Formula & Symmetry & Theory & Remark & Calculated band gap [eV] & measured \\
\hline
BaP3 & C2/m & DD-r2SCANH with spin-orbit coupling & - & 1.3 & - \\
UOsB$_{4}$ (uranium osmium boride) & Cmmm & DFT (r2SCAN) & - & 0.0 & - \\
Ca$_{2}$CuO$_{2}$Cl & R$\bar{3}$m & hybrid DFT (HSE06) & - & 4.2 & - \\
chalcopyrite BeCN$_{2}$ & I$\bar{4}$2d & hybrid DFT (HSE06) & - & 5.2 & - \\
PbF$_{4}$ (lead fluoride) & I4$_{1}$/amd & hybrid DFT (HSE06) & - & 3.2 & - \\
HgBe$_{12}$S$_{13}$ (mercury beryllium sulfide) & R3 & hybrid DFT (HSE06) & - & 4.1 & - \\
ThO & Fm-3m & DFT (PBE) & - & 0.0 & - \\
KTbF$_{4}$ (potassium terbium fluoride) & I4$_{1}$/amd & hybrid DFT (HSE06) & 4f levels left out & 9.3 & - \\
BiTeI & P3m1 & r2SCAN+D4 & - & 1.5 & band gap = 0.38 eV (trigonal layered ambient-pressure phase) \\
Cu2SnF6 & C2/m & hybrid DFT (HSE06) & - & 1.5 & - \\
ZnTiF$_{6}$ (zinc titanium fluoride) & R$\bar{3}$ & hybrid DFT (HSE06) & - & 6.5 & - \\
RbLiWO$_{4}$ (rubidium lithium tungsten oxide) & I$\bar{4}$ & hybrid DFT (HSE06) & - & 6.5 & - \\